Calculated properties

* cassiterite (SnO2), biaxially strained by -0.8% in the (001) plane: GGA-PBE volume 12.4 Å³/atom; vs lab value: unstrained SnO2 (P42/mnm): volume = 11.91 Å³/atom (diffraction)
* trigonal ordered Cd0.25Zn0.75S0.75Se0.25 (space group No. 156): optB88-vdW volume 22.6 Å³/atom
* Se5Te (space group C2): DFT-LDA volume 24.6 Å³/atom
* MoZrTe4 (space group P-6m2): rev-vdW-DF2 volume 27.5 Å³/atom
* HfZr2TiO8 (space group I-42m), +0.5% uniaxial strain along [110]: GGA-PBEsol volume 10.8 Å³/atom
* ZrTiCu2 (space group Cm), +1% uniaxial strain along [001]: MACE-MPA-0 (machine-learned potential) volume 16.1 Å³/atom
* rhombohedral V3TiO6 (space group No. 146): GGA-PBEsol volume 9.7 Å³/atom
* monoclinic ordered Sn0.25Ge0.375Si0.375 (space group No. 8), uniaxial strain ε = +1.2% along [100]: PET-MAD-S 1.6 (machine-learned potential) volume 24.8 Å³/atom
* orthorhombic Nb6AsP5 (space group No. 44), uniaxial strain ε = +1.6% along [010]: MACE-MPA-0 (machine-learned potential) volume 16.0 Å³/atom
* trigonal Pb3S2Se (space group No. 164): PET-MAD-S 1.6 (machine-learned potential) volume 27.7 Å³/atom
* TiCrCN (space group R3m): GGA-PBEsol (remark: not the ground state) volume 9.0 Å³/atom
* tetragonal GaAgSeTe (space group No. 99): r²SCAN volume 23.7 Å³/atom
* orthorhombic VK2O3 (space group No. 63): PBE+U volume 16.3 Å³/atom
* ThBi2 (space group P4/nmm): GGA-PBEsol volume 31.0 Å³/atom; vs lab value: volume = 31.27 Å³/atom (diffraction)
* rhombohedral ordered Mg0.25Zn0.75O (space group No. 160), uniaxial strain ε = -2% along [1-100]: rigid-ion Morse (force field) volume 11.7 Å³/atom
* In3AlGa2N6 (space group P31m): GGA-PBE volume 13.8 Å³/atom
* tetragonal Nb2CaO6 (space group No. 136), biaxially strained by -3.6% in the (001) plane: PET-OMAD-S (machine-learned potential) volume 11.9 Å³/atom; vs lab value: unstrained Nb2CaO6 (Pbcn): volume = 12.41 Å³/atom (diffraction)
* rhombohedral MgGaInO4 (space group No. 160), biaxially strained by -1.5% in the (0001) plane: PET-OMat-S (machine-learned potential) volume 11.9 Å³/atom
* tetragonal Ti2PN (space group No. 123), under 9 GPa: MACE-MPA-0 (machine-learned potential) volume 11.9 Å³/atom
* cubic SrTiO3 (space group Pm-3m): PBE+SOC volume 12.2 Å³/atom; vs lab value: volume = 11.91 Å³/atom (diffraction)
* rhombohedral TiSnMn2O6 (space group No. 146): SevenNet-l3i5 (machine-learned potential) volume 11.9 Å³/atom
* alpha-quartz SiO2 (space group No. 152), uniaxial strain ε = -2% along [0001]: non-SCC DFTB (tight binding) volume 12.1 Å³/atom; vs lab value: unstrained SiO2 (P3221): volume = 12.57 Å³/atom (diffraction)
* monoclinic ordered Sn0.125Si0.875 (space group No. 8): GGA-PBEsol volume 21.5 Å³/atom
* cristobalite-type GeO2 (space group No. 92): PBEsol+D3(BJ) volume 13.2 Å³/atom; vs lab value: GeO2 (P42/mnm): volume = 9.20 Å³/atom (diffraction)
* tetragonal ZrTaBa2O6 (space group No. 123), under 5 GPa: GGA-PBEsol volume 13.7 Å³/atom
* hexagonal Co6WTa (space group No. 187), biaxially strained by -1% in the (10-10) plane: GGA-PBE volume 11.6 Å³/atom
* MgZnO2 (space group P3m1): DFT-LDA volume 11.6 Å³/atom
* triclinic ordered GaP0.25As0.25Sb0.5 (space group No. 1): PET-OMat-S (machine-learned potential) volume 26.0 Å³/atom
* tetragonal Pb4IrPd3La2 (space group No. 99): PET-MAD-S 1.6 (machine-learned potential) volume 24.0 Å³/atom
* chalcopyrite GaCuSe2 (space group No. 122): PBEsol+D3(BJ) volume 21.3 Å³/atom; vs lab value: volume = 21.76 Å³/atom (293 K, diffraction)
* YInP2 (space group P4/mmm): r²SCAN volume 22.3 Å³/atom
* trigonal GaIn2As3 (space group No. 156): r²SCAN volume 26.6 Å³/atom